| Formula | Symmetry | Case | Functional | Remark | Result | experiment |
|---|---|---|---|---|---|---|
| CsLi₅Bi₂ | P3m1, #156 | - | PET-MAD-S 1.6 (machine-learned potential) | - | elastic stiffness c44 5.18 GPa; Poisson's ratio νH in the Hill approximation 0.218; aggregate compressional wave velocity VP 2.722 km/s; transverse acoustic velocity vT in polycrystalline form 1.634 km/s; Debye characteristic temperature from elastic data 176.0 K | - |
| InGaPSb | R3m | +3.6% uniaxial strain along [0001], other dimensions held | HSE06 hybrid DFT | - | electronic density of states near the Fermi level (within about 0.2 eV) 0.040 states/eV per atom; energy difference ΔE with respect to the unstrained lattice 12.84 meV per atom; uniaxial stress σ (positive in tension) 4.056 GPa | - |
| wurtzite SiGe | P63mc | - | WC | without LO-TO splitting | highest-frequency Γ mode without LO–TO splitting 407 1/cm | Si0.5Ge0.5 (diamond-type random alloy, Fd-3m): highest zone-centre phonon = 490 cm⁻¹ (film, 300 K, Raman scattering) |
| Hg₄SSe₂Te | I4̄2m, #121 | - | DFT (PBEsol) | - | elastic stiffness c44 22.28 GPa; Poisson's ratio νH in the Hill approximation 0.370; aggregate compressional wave velocity VP 2.966 km/s; transverse acoustic velocity vT in polycrystalline form 1.347 km/s; Debye characteristic temperature from elastic data 146.8 K | - |
| ScIn₂Al | P4/mmm, #123 | - | optB88-vdW | - | ΔHf -0.30 eV per atom | - |
| HfTi₃Si₂C₆ | P3m1, #156 | ε_biax = +1.5% in the (0001) plane | DFT (PBEsol) | - | calculated minimum direct energy gap 0.932 eV | - |
| H₃SBr | R3m, #160 | ε_[11̄00] = +1.5%, uniaxial | rVV10 | - | mean atomic volume 15.2 Å³/atom | - |
| PdInSn | Cmmm, #65 | - | PET-MAD-S 1.6 (machine-learned potential) | - | frequency of the lowest Γ-point optical mode (negative values denote imaginary frequencies) 52.20 1/cm | - |